ZrTi2O (Cmmm): calculated and measured properties

Volume. Experiment gives 15.04 Å³/atom (diffraction). Calculations give 15.18 Å³/atom with PBE and 14.61 Å³/atom with PET-OMAD-S (machine-learned potential).